Task: estimate the PET-OMAD-S (machine-learned potential) result for TiSi3O8 [Cmmm] ((100)-plane biaxial strain: -2.4%).
Answer: volume 8.2 Å³ per atom

Task: estimate the PBEsol result for Ga2YN3 [Cm] (at p = 2.5 GPa).
Answer: volume 13.1 Å³ per atom

Task: estimate the PBEsol result for TiHf3O8 [I-42m].
Answer: volume 10.7 Å³ per atom

Task: estimate the r2SCAN result for PbNiC [F-43m].
Answer: volume 15.5 Å³ per atom

Task: estimate the PBEsol result for Sn2AuNi5 [Amm2] (-1.5% [010] uniaxial strain).
Answer: volume 13.4 Å³ per atom

Q: What does SevenNet-0 (machine-learned potential) give for Zr2HfBa3O9 [Cmmm]?
A: The volume is 15.2 Å³ per atom.

Experiment gives unstrained TiGe2 (Fddd) a volume of 15.97 Å³/atom (diffraction).
Q: What does MACE-MPA-0 (machine-learned potential) give for C54 TiGe2 (+1.5% [010] uniaxial strain)?
A: The volume is 16.2 Å³ per atom.

Q: What does PBE+D3(BJ) give for Ga2B2N3P [Pmm2] (at p = 4 GPa)?
A: The volume is 10.5 Å³ per atom.

Task: estimate the optB88-vdW result for W3Sc3Sb2 [Amm2] (at p = 2 GPa).
Answer: volume 19.1 Å³ per atom

Experimentally, HfLi2F6 (P-31m) has a volume of 11.06 Å³/atom (293 K, diffraction).
Task: estimate the PBE result for HfLi2F6 [P-31m].
Answer: volume 11.4 Å³ per atom

Task: estimate the PBEsol result for Al4Ba [I4/mmm] (at p = 2 GPa).
Answer: volume 22.3 Å³ per atom

Task: estimate the PBE result for MoWN2 [P3m1] (+1% biaxial strain in the (10-10) plane).
Answer: volume 10.3 Å³ per atom

Q: What does PBE give for ZnCdO2 [Cm] ((001)-plane biaxial strain: -0.75%)?
A: The volume is 14.5 Å³ per atom.

Task: estimate the PBEsol result for MnLaAsO [P4/nmm] (at p = 4 GPa).
Answer: volume 17.1 Å³ per atom

Task: estimate the PET-OMAD-S+D3(BJ) (machine-learned potential) result for Cu2InAlO4 [P-3m1] (+2% biaxial strain in the (10-10) plane).
Answer: volume 11.7 Å³ per atom

Task: estimate the PBEsol result for Sn2NiCu3Ag2 [Amm2] ((001)-plane biaxial strain: +2%).
Answer: volume 15.3 Å³ per atom